Computed values

| formula | symmetry | system | theory | remark | result | experimental value |
|---|---|---|---|---|---|---|
| LaLuTa₂O₈ (lanthanum lutetium tantalum oxide) | C2, monoclinic | - | r2SCAN+rVV10 | - | calculated energy gap 4.44 eV | - |
| La₃NbO₇ (lanthanum niobium oxide) | Cmcm, orthorhombic | -2.4% uniaxial deformation along [100] | r2SCAN meta-GGA | - | harmonic mean of the directional hole effective masses 2.319 m_e; ΔE vs. the undeformed cell 4.798 meV per atom; uniaxial stress (tension positive) -4.196 GPa | - |
| LaYAl₂O₆ (lanthanum yttrium aluminum oxide) | I-42m, tetragonal | +2% (100) biaxial strain | DFT (PBEsol) | - | cell volume per atom 10.7 Å³ per atom | - |
| Pb₂FeNbO₆ (lead iron niobium oxide) | P4/mmm, tetragonal | -0.75% (100) biaxial strain | DFT (PBEsol) | - | DOS within ~0.2 eV of E_F 0.327 states/eV per atom; degree of spin polarisation around E_F -49.20 %; largest on-site spin moment 2.859 μB; ΔE vs. the undeformed cell 1.441 meV per atom; half-trace of the in-plane stress tensor (compression negative) -2.314 GPa | unstrained PbFe0.5Nb0.5O3 (alloy, rhombohedral perovskite, R3): ordered moment = 2.55 μB (polycrystal, for Fe, 4.2 K, neutron diffraction) |
| Dy2IrNi | Fm-3m | +1% uniaxial strain along [001] | DFT (PBEsol) | - | net spin moment 2.41 μB per atom | - |
| PbTiO3 | Amm2 | +2% biaxial strain in the (001) plane | GW (G₀W₀@PBE) | - | calculated energy gap 4.06 eV | - |
| ordered Mg₀.₂Zn₀.₈O | R3m, rhombohedral | +2% (10-10) biaxial strain | DFT (PBEsol) | - | cell volume per atom 12.1 Å³ per atom | - |
| rammelsbergite (nickel diarsenide) | Pnnm, orthorhombic | - | DFT-LDA | - | cell volume per atom 15.8 Å³ per atom | volume = 16.29 Å³/atom (diffraction) |
| NbAs | I41md | +3.6% uniaxial strain along [001], other dimensions held | DFT (PBEsol) | - | average nearest-neighbor distance 2.630 Å; d_min(As–first shell) 2.630 Å; distance from As to its farthest first-shell neighbor 2.637 Å | - |
| Ca₆As₃Br₂Cl | P31m, trigonal | - | r2SCAN meta-GGA | - | cell volume per atom 31.2 Å³ per atom | - |
| rock-salt ScN | Fm-3m | -2% biaxial strain in the (001) plane | PET-OMat-S (machine-learned potential) | - | cell volume per atom 11.2 Å³ per atom | unstrained ScN (Fm-3m): volume = 10.94 Å³/atom (diffraction) |
| gallium phosphide | P6₃/mmc, hexagonal | - | DFT (PBE) | - | cell volume per atom 17.4 Å³ per atom | GaP (F-43m): volume = 20.24 Å³/atom (diffraction) |
| Sr3VSn2O9 | C2/c | - | PBE+U | - | cell volume per atom 13.2 Å³ per atom | - |
| ReSTe | R3m | - | DFT-LDA | - | DOS within ~0.2 eV of E_F 0.804 states/eV per atom; average Fermi velocity 2.961 10⁵ m/s | - |
| GST124 | - | two-dimensional (2D) nanosheet | HSE06@PBE | doubtful | VBM depth below vacuum 4.69 eV | - |
| La3CoSnO8 | Cmcm | - | PBE+U | - | largest on-site spin moment 2.990 μB | - |
| HfSSe | P3m1, trigonal | -2.4% (0001) biaxial strain | MACE-MPA-0+D3(BJ) (machine-learned potential) | - | ΔE vs. the undeformed cell 13.11 meV per atom; half-trace of the in-plane stress tensor (compression negative) -4.011 GPa | - |
| BaSnHf2O6 | Amm2 | +0.5% uniaxial strain along [100] | DFT (PBE) | - | a-axis lattice constant 8.404 Å; b-axis length 5.906 Å; c 5.998 Å; ρ 7.909 g/cm³; average nearest-neighbor distance 2.159 Å; d_min(Ba–first shell) 2.868 Å | - |
| smithsonite (zinc carbonate) | R-3c, rhombohedral | +1.5% uniaxial deformation along [1-100] | DFT (PBEsol) | - | cell volume per atom 9.4 Å³ per atom | unstrained ZnCO3 (R-3c): volume = 9.39 Å³/atom (diffraction) |
| NbAlAs₂Br₂ | - | two-dimensional (2D) nanosheet, -1.6% equibiaxial in-plane strain | HSE06@PBE | doubtful | electron affinity 4.44 eV | - |
| trigonal lithium niobate | - | -3% (11-20) biaxial strain | DFT (PBEsol) | - | ΔE vs. the undeformed cell 16.48 meV per atom; half-trace of the in-plane stress tensor (compression negative) -8.347 GPa | - |
| Cd₃Se₂Te | Cmc2₁, orthorhombic | - | DFT (PBEsol) | - | distance from Cd to its farthest first-shell neighbor 2.800 Å | - |
| NbRuCo₂ intermetallic | P4/mmm, tetragonal | - | DFT (PBE) | - | wavenumber of the lowest-lying optical phonon at the Brillouin zone centre (negative if imaginary) 155.1 cm-1 | - |
| ordered ScIn₀.₅Ga₀.₅O₃ | P-3m1, trigonal | - | PBE0 | - | calculated lowest direct bandgap 4.526 eV | - |